formula, symmetry, case, functional, remark, result, experiment
Ti2IrPtSi4, Pm, +1.5% biaxial strain in the (100) plane, DFT (LDA), -, unit-cell edge length a 4.983 Å; b 3.988 Å; unit cell dimension c 5.664 Å; theoretical density 8.787 g/cm3; mean distance to the closest neighbouring atom 2.508 Å; shortest Ti–neighbor distance in the first coordination shell 2.572 Å, -
TaWTiN₃, "P6̄2m, no. 189", -, DFT-PBEsol, -, volume per atom 10.6 Å3/atom, -
Na2O, Pnma, +2% uniaxial strain along [100], DFT-r2SCAN, -, volume per atom 13.0 Å3/atom, unstrained Na2O (Fm-3m): volume 14.25 Å³/atom (diffraction)
aluminum trifluoride, "Pm3̄m, no. 221", "ε_biax = +1.5% in the (111) plane, all other strains zero", DFT-PBEsol, -, mean distance to the closest neighbouring atom 1.822 Å; shortest Al–neighbor distance in the first coordination shell 1.822 Å; distance from Al to its farthest first-shell neighbor 1.822 Å, -
PtPdS₄, "P2₁/c, no. 14", -, rev-vdW-DF2, -, unit-cell edge length a 7.731 Å; b 5.471 Å; unit cell dimension c 5.559 Å; theoretical density 6.075 g/cm3; mean distance to the closest neighbouring atom 2.194 Å; β (conventional cell) 92.56 deg, -
NiAs-type AlP, P63/mmc, -, PBE+D3(BJ), -, volume per atom 15.6 Å3/atom, -
CdSnO₂, "P4mm, no. 99", -, optB88-vdW, doubtful: the cell is unstable against strain in DFT, C11 44.09 GPa; C12 69.02 GPa; C13 17.24 GPa; C33 21.43 GPa; C44 -6.37 GPa, -
HfZr5N6, C2/m, +1% uniaxial strain along [001], DFT-PBE, -, unit-cell edge length a 5.593 Å; b 9.697 Å; unit cell dimension c 5.661 Å; theoretical density 8.249 g/cm3; mean distance to the closest neighbouring atom 2.277 Å; shortest N–neighbor distance in the first coordination shell 2.264 Å, -
rutile magnesium difluoride, "P4₂/mnm, no. 136", "ε_[110] = -0.8%, uniaxial", DFT-r2SCAN, -, calculated band-gap energy 7.82 eV, unstrained MgF2 (P42/mnm): band gap 12.4 eV (reflectance)
NiAu, R-3m, -2% biaxial strain in the (0001) plane, DFT-PBE, -, magnetic moment 0.19 μB/atom, -
anti-CdI2-type dititanium monoxide, -, -1.5% equibiaxial strain in (0001), PET-OMAD-S (machine-learned potential), -, min. optical phonon freq. at Γ (imag. as negative) 187.2 cm^-1, -
ordered InOCl₀.₅Br₀.₅, "Pmm2, no. 25", -, PBE+D3(BJ), without LO-TO splitting, ω_max(Γ) 604 cm^-1, -
MgP2O6, P42/mnm, -, MACE-MPA-0 (machine-learned potential), -, C44 165.2 GPa; isotropic Poisson ratio (VRH) 0.215, -
LaCoSb₃, "C2/m, no. 12", -, DFT-PBE, -, "near-Fermi-level density of states (DOS, window half-width ≈ 0.2 eV) 0.450 states/eV per atom", -
FeCoB₂, "Pmn2₁, no. 31", -1.5% equibiaxial strain in (010), DFT-r2SCAN, -, "near-Fermi-level density of states (DOS, window half-width ≈ 0.2 eV) 0.418 states/eV per atom; spin polarization around the Fermi energy -48.34 %; max. atomic spin moment m_s 1.825 Bohr magnetons; total energy per atom referenced to zero strain 4.347 meV/atom; ⟨σ_∥⟩ (tension positive) -6.518 GPa", -
PbSi₃C₂Ge₂, "P3m1, no. 156", -, DFT-PBE, -, "near-Fermi-level density of states (DOS, window half-width ≈ 0.2 eV) 0.178 states/eV per atom", -